Computed values

Calculations on Lu2Pt2Al in C2/m with HISS yield a calculated band gap Eg of 0.00 eV.

Calculations on CsBC in P6_3/mmc with HSEsol yield a calculated band gap Eg of 0.31 eV.

With r2SCAN+SOC, we obtain for TiIrGeSi in Cmmm a calculated band gap Eg of 0.00 eV.

With DFT-HSE06, we obtain for MgGa2S3Se in P1 a calculated band gap Eg of 3.57 eV.

As measured, GeO2 (rutile, P42/mnm) has a band gap of 4.68 eV (10 K, optical absorption). With mBEEF, we obtain for pyrite-type germanium(IV) oxide a calculated band gap Eg of 1.84 eV.

With DFT-HSE06, we obtain for Na2LiAg3C6 in R32 a calculated band gap Eg of 3.20 eV.

Calculations on Rb2P5N in Fmmm with DD-PBE0 yield a calculated band gap Eg of 1.73 eV.

With DFT-HSE06, we obtain for Ag2CdGeSeSTe2 in Cm a calculated band gap Eg of 0.53 eV.

Calculations on HfZrCSe in P-6m2 with WC yield a calculated band gap Eg of 0.00 eV.

Calculations on LaNiIn3 in I-4m2 with DFT-PBEsol yield a calculated band gap Eg of 0.00 eV.

Calculations on YInP2O8 in I-4m2 with DFT-HSE06 yield a calculated band gap Eg of 5.30 eV.

When InTe (I4/mcm) is measured, the band gap is 0.22 eV (polycrystal, optical absorption). Calculations on InTe in Fm-3m with MS2 yield a calculated band gap Eg of 0.00 eV.